{"compound": "Sr₂IrSiSe₆", "space_group": "P2₁, #4", "method": "r²SCAN", "average volume per atom [A^3/atom]": 26.0}
{"compound": "L12 Ni₃Ge", "space_group": "Pm3̄m, #221", "method": "r²SCAN", "average volume per atom [A^3/atom]": 11.0}
{"compound": "Sn2Sb2O6(C2O4)", "space_group": "C2/m", "method": "r2SCAN+U+rVV10", "average volume per atom [A^3/atom]": 14.1}
{"compound": "TaCoRu₂", "space_group": "Fm3̄m, #225", "method": "r²SCAN", "average volume per atom [A^3/atom]": 14.3}
{"compound": "V2Mo3N6", "space_group": "P63/mcm", "method": "r²SCAN", "average volume per atom [A^3/atom]": 10.1}
{"compound": "Bi₂PdHfO₆", "space_group": "P2₁/c, #14", "method": "r2SCAN+rVV10", "average volume per atom [A^3/atom]": 13.9}
{"compound": "IrP₂O₅", "space_group": "C2/c, #15", "method": "r2SCAN+rVV10", "average volume per atom [A^3/atom]": 11.5}
{"compound": "Ca₄V₃O₇", "space_group": "R3̄m, #166", "method": "r2SCAN+U", "average volume per atom [A^3/atom]": 11.9}
{"compound": "YIn3O3", "space_group": "P4/nmm", "method": "r²SCAN", "average volume per atom [A^3/atom]": 17.1}
{"compound": "W₃C₂", "space_group": "Pm, #6", "method": "r²SCAN", "average volume per atom [A^3/atom]": 11.6}
{"compound": "Ba2Y2S5", "space_group": "P21/m", "method": "r²SCAN", "average volume per atom [A^3/atom]": 27.6}
{"compound": "BaScCo₃", "space_group": "P3m1, #156", "method": "r²SCAN", "average volume per atom [A^3/atom]": 24.5}
{"compound": "MoGa₂Si", "space_group": "P4/nmm, #129", "method": "r²SCAN", "average volume per atom [A^3/atom]": 15.2}
{"compound": "NaVS₂", "space_group": "I4̄2d, #122", "observed": "NaVS2 (R3m): volume = 16.98 Å³/atom (diffraction)", "method": "r²SCAN", "average volume per atom [A^3/atom]": 23.6}
{"compound": "Pt₂In₂Te₅", "space_group": "I4/mmm, #139", "method": "r2SCAN+rVV10", "average volume per atom [A^3/atom]": 27.8}
{"compound": "MgMnCo3Ge", "space_group": "P63mc", "method": "r2SCAN+rVV10", "average volume per atom [A^3/atom]": 13.1}